low-pressure Mg₃BN₃, biaxially strained by +1.5% in the (0001) plane, cell otherwise fixed by rev-vdW-DF2 -> theoretical smallest valence-to-conduction band gap at the same k-point 1.034 eV
rhombohedral Ga₂TeSe (R3m, #160), biaxially strained by -1.5% in the (0001) plane by HSE03 -> theoretical smallest valence-to-conduction band gap at the same k-point 1.577 eV; vs lab value: GaTe0.5Se0.5 (alloy, monoclinic, C2/m): band gap 1.8 eV (nanostructure, photoluminescence)
chalcopyrite AlCuTe₂, biaxially strained by -1.6% in the (001) plane by HSE06 -> theoretical smallest valence-to-conduction band gap at the same k-point 2.292 eV, strain energy per atom 3.189 meV atom⁻¹, mean biaxial stress (tension positive) -1.167 GPa; vs lab value: unstrained AlCuTe2 (I-42d): band gap 2.06 eV
BeO (Pm-3n), at 15 GPa by LDA (VWN) -> theoretical smallest valence-to-conduction band gap at the same k-point 5.354 eV; vs lab value: BeO (wurtzite, P63mc) at ambient pressure: band gap 10.5 eV (approximate value)
cubic AgRb₂AsF₆ (Fm3̄m, #225), at the lattice parameters of Rb₂NaAsF₆ by evGW0@r²SCAN -> theoretical smallest valence-to-conduction band gap at the same k-point 5.701 eV
InAlO3 (R3c) by mBJ -> theoretical smallest valence-to-conduction band gap at the same k-point 4.272 eV
B1 ZnO by GW (G₀W₀@LDA) -> theoretical smallest valence-to-conduction band gap at the same k-point 3.789 eV; vs lab value: ZnO (wurtzite, P63mc): band gap 3.37 eV
rhombohedral ZnMgO₂ (R3̄m, #166), uniaxial [0001] strain of +0.8% by PBEsol -> theoretical smallest valence-to-conduction band gap at the same k-point 2.204 eV; vs lab value: ZnMgO2 (alloy, P63mc): band gap 4.5 eV (film)
VInO₄-III, [100] axis strained by +1.6%, remaining dimensions unchanged by DD-r²SCANH -> theoretical smallest valence-to-conduction band gap at the same k-point 5.835 eV
rhombohedral AlGa₅InP₇ (R3m, #160) by r²SCAN0+SOC -> theoretical smallest valence-to-conduction band gap at the same k-point 2.966 eV
ST12 Ge, +3.38% shear deformation between [110] and [001] by HSE06 -> theoretical smallest valence-to-conduction band gap at the same k-point 0.945 eV, strain energy per atom 4.143 meV atom⁻¹, τ 1.888 GPa
monoclinic CdMg₅O₆ (P2/m, #10), at the lattice parameters of Mg₅ZnO₆ by HSE06 -> theoretical smallest valence-to-conduction band gap at the same k-point 5.161 eV
hexagonal NbYN₂ (P6₃/mmc, #194) by HISS -> theoretical smallest valence-to-conduction band gap at the same k-point 0.962 eV, shear modulus (VRH average) 187.1 GPa, isotropic Young's modulus in the Voigt–Reuss–Hill (VRH) scheme 455.8 GPa, elastic tensor component C11 502.0 GPa, elastic tensor component C12 152.8 GPa, elastic tensor component C13 133.5 GPa
Mg4HgTe5 (R3m) by r2SCAN -> theoretical smallest valence-to-conduction band gap at the same k-point 1.143 eV
rhombohedral TaLi₇O₆ (R3, #146), biaxially strained by -2.4% in the (0001) plane by HISS -> theoretical smallest valence-to-conduction band gap at the same k-point 7.275 eV
orthorhombic SnGeO₄ (P2₁2₁2, #18) by DD-RSH-CAM -> theoretical smallest valence-to-conduction band gap at the same k-point 4.728 eV
cubic ZrCdF₆ (Fm3̄m, #225), at 16 GPa by HSE06 -> theoretical smallest valence-to-conduction band gap at the same k-point 8.689 eV
Mg4Zn2S3Se3 (P3m1) by PBEsol -> theoretical smallest valence-to-conduction band gap at the same k-point 1.968 eV
Ga4S4TeSe (Imm2) by HISS -> theoretical smallest valence-to-conduction band gap at the same k-point 3.442 eV
monoclinic CuBTeSe (Cc, #9) by PBE0 -> theoretical smallest valence-to-conduction band gap at the same k-point 2.603 eV
tetragonal AlGa₂As₃ (I4̄m2, #119), biaxially strained by +2% in the (001) plane by DD-RSH-CAM -> theoretical smallest valence-to-conduction band gap at the same k-point 1.344 eV
rhombohedral NbBiBa₂O₆ (R3̄, #148), biaxially strained by +2% in the (0001) plane by HISS -> theoretical smallest valence-to-conduction band gap at the same k-point 3.658 eV; vs lab value: NbBiBa2O6 (double perovskite, R-3): smallest direct gap 3.24 eV (film, UV-vis transmission and reflection)
cubic Rb₂CsAs (Fm3̄m, #225), at the lattice parameters of CsK₂As by HSE06 -> theoretical smallest valence-to-conduction band gap at the same k-point 1.883 eV
LiZrPdAl (F-43m) by PBE0 -> theoretical smallest valence-to-conduction band gap at the same k-point 2.103 eV
Al4PAsSb2 (R3m), +1.2% shear strain between [1-100] and [11-20] by CAM-B3LYP+SOC -> theoretical smallest valence-to-conduction band gap at the same k-point 3.605 eV, strain energy per atom 0.537 meV atom⁻¹, τ 0.565 GPa
Sr2PtSe (P4/mmm), on the lattice of Ba2PtSe by HSE06 -> theoretical smallest valence-to-conduction band gap at the same k-point 1.739 eV
rhombohedral perovskite NbKO₃, [11̄00] axis strained by +1.5%, remaining dimensions unchanged by HSE06 -> theoretical smallest valence-to-conduction band gap at the same k-point 4.729 eV
tetragonal CsRbTe (P4/nmm, #129) by GW (G₀W₀@r²SCAN) -> theoretical smallest valence-to-conduction band gap at the same k-point 3.107 eV
orthorhombic HfCu₂BaS₄ (I222, #23), uniaxial [100] strain of -1.2% by evGW0@r²SCAN -> theoretical smallest valence-to-conduction band gap at the same k-point 2.742 eV
tetragonal Al₅ScN₆ (P4̄m2, #115) by BLYP -> theoretical smallest valence-to-conduction band gap at the same k-point 2.967 eV
periclase (MgO), [111] axis strained by +1.5%, remaining dimensions unchanged by LC-ωPBE -> theoretical smallest valence-to-conduction band gap at the same k-point 12.10 eV, strain energy per atom 2.316 meV atom⁻¹, tension-positive uniaxial stress 5.697 GPa; vs lab value: unstrained MgO (Fm-3m): band gap 7.8 eV
monoclinic AlLaSe₂ (P2₁/m, #11) by HSE06 -> theoretical smallest valence-to-conduction band gap at the same k-point 1.690 eV